Task: estimate the PET-OMat-S (machine-learned potential) result for Ba1 Ni1 S2 (space group P4/nmm).
Answer: average volume per atom 22 Å³/atom
Measurements on it find a volume of 21.82 Å³/atom (diffraction).

Q: What does PET-OMat-S+D3(BJ) (machine-learned potential) give for Ga1 In1 Se2 (space group P63mc) (biaxial ε∥ = -0.5%, (0001) plane)?
A: The average volume per atom is 27 Å³/atom.

Task: estimate the PET-OMAD-S (machine-learned potential) result for Ag1 W2 (space group Fmmm).
Answer: average volume per atom 16 Å³/atom

Q: What does SevenNet-l3i5 (machine-learned potential) give for As1 Nb1 (space group I41md)?
A: The average volume per atom is 18 Å³/atom.
When As1 Nb1 (I41md) is measured, the volume is 17.39 Å³/atom (diffraction).

Q: What does SevenNet-0 (machine-learned potential) give for Be1 Te4 Zn3 (space group P3m1)?
A: The average volume per atom is 28 Å³/atom.

Q: What does PBE+D3(BJ) give for S3 Sb2 (space group C2/m)?
A: The average volume per atom is 24 Å³/atom.
Experiment gives S3 Sb2 (Pnma) a volume of 24.25 Å³/atom (diffraction).

Task: estimate the MACE-MPA-0 (machine-learned potential) result for Al2 Ga1 In1 O6 (space group Cm) (-0.5% uniaxial deformation along [100]).
Answer: average volume per atom 11 Å³/atom

Task: estimate the DFT (PBE) result for Fe3 La2 Ru3 Si4 (space group P2/m) (-0.5% uniaxial deformation along [010]).
Answer: average volume per atom 16 Å³/atom

Q: What does PBE+U give for F8 Li3 Na2 Ni1 (space group C2/m)?
A: The average volume per atom is 12 Å³/atom.

Task: estimate the MACE-MPA-0+D3(BJ) (machine-learned potential) result for low cristobalite (SiO2) (-1.5% uniaxial deformation along [001]).
Answer: average volume per atom 14 Å³/atom
When unstrained SiO2 (P41212) is measured, the volume is 14.35 Å³/atom (diffraction).

Q: What does MACE-MPA-0 (machine-learned potential) give for Ge1 Ni2 Ti1 (space group Pmmn)?
A: The average volume per atom is 13 Å³/atom.

Q: What does DFT (PBEsol) give for Au2 O3 Sc2 Se3 (space group C2) (+1% uniaxial deformation along [100])?
A: The average volume per atom is 18 Å³/atom.

Q: What does PET-OMat-S (machine-learned potential) give for As2 La1 Ni2 (space group P4/nmm) (biaxial ε∥ = -2.4%, (001) plane)?
A: The average volume per atom is 17 Å³/atom.

Q: What does DFT (PBE) give for LaNiZnSi (space group Cmmm)?
A: The average volume per atom is 19 Å³/atom.

Q: What does r2SCAN meta-GGA give for stannite-type Cu2ZnSnS4?
A: The average volume per atom is 20 Å³/atom.
Experiment gives Cu2ZnSnS4 (I-4) a volume of 20.02 Å³/atom (293 K, diffraction).

Task: estimate the DFT (PBEsol) result for Ge2 Ni1 Pd1 (space group Pmn21) (biaxial ε∥ = +2.25%, (001) plane).
Answer: average volume per atom 15 Å³/atom

Q: What does DFT (PBEsol) give for Br1 K1 La1 N1 (space group R3m) (biaxial ε∥ = +1.6%, (11-20) plane)?
A: The average volume per atom is 25 Å³/atom.

Q: What does SCAN give for C1 Hf4 N3 (space group Pm-3m)?
A: The average volume per atom is 12 Å³/atom.

Q: What does DFT (PBE) give for Mg1 S8 Zn7 (space group P3m1) (biaxial ε∥ = +1%, (0001) plane)?
A: The average volume per atom is 21 Å³/atom.

Task: estimate the DFT (PBE) result for NaCl-type LaAs (biaxial ε∥ = -2.4%, (001) plane).
Answer: average volume per atom 28 Å³/atom
Experiment gives unstrained LaAs (Fm-3m) a volume of 28.72 Å³/atom (diffraction).

Q: What does DFT (PBE) give for Ga2NP (space group P-4m2) (-2.4% uniaxial strain along [100])?
A: The average volume per atom is 16 Å³/atom.

Q: What does PET-OMat-S (machine-learned potential) give for C2 Si1 Ti1 (space group Cm) (biaxial ε∥ = +1.2%, (001) plane)?
A: The average volume per atom is 12 Å³/atom.

Task: estimate the MACE-MPA-0 (machine-learned potential) result for Cl1 Cs1 I2 Sn1 (space group P4/mmm) (at 4 GPa).
Answer: average volume per atom 38 Å³/atom

Q: What does PBE+D3(BJ) give for Se10 Sn3 Zr2 (space group C2/m) (biaxial ε∥ = +2%, (100) plane)?
A: The average volume per atom is 26 Å³/atom.

Q: What does DFT (PBEsol) give for Ba1 N2 (space group C2/c) (-2.4% uniaxial deformation along [100])?
A: The average volume per atom is 18 Å³/atom.
Experimentally, unstrained Ba1 N2 (C2/c) has a volume of 18.37 Å³/atom (295 K, diffraction).

Q: What does DFT (PBE) give for Pt1 S8 Sn1 Zr2 (space group C2/m)?
A: The average volume per atom is 23 Å³/atom.

Q: What does DFT (PBEsol) give for Au1 Na3 O1 (space group Pm-3m)?
A: The average volume per atom is 19 Å³/atom.

Q: What does DFT-LDA give for Cr1 Mo1 N2 (space group P-3m1) (biaxial ε∥ = +1.2%, (0001) plane) (remark: doubtful)?
A: The average volume per atom is 9 Å³/atom.

Task: estimate the DFT-LDA result for As1 Os1 P1 Pb1 (space group P3m1).
Answer: average volume per atom 23 Å³/atom

Task: estimate the SevenNet-l3i5 (machine-learned potential) result for Au5 Cu1 Sn6 (space group P-3m1) (biaxial ε∥ = -0.8%, (0001) plane).
Answer: average volume per atom 23 Å³/atom

Task: estimate the MACE-MPA-0 (machine-learned potential) result for Hf1 N1 O1 Sn1 (space group R3m).
Answer: average volume per atom 18 Å³/atom

Task: estimate the DFT (PBEsol) result for Sc3CoC4 (space group Immm) (-1% uniaxial strain along [100]).
Answer: average volume per atom 11 Å³/atom
Measurements on unstrained Sc3CoC4 (Immm) find a volume of 11.11 Å³/atom (293 K, diffraction).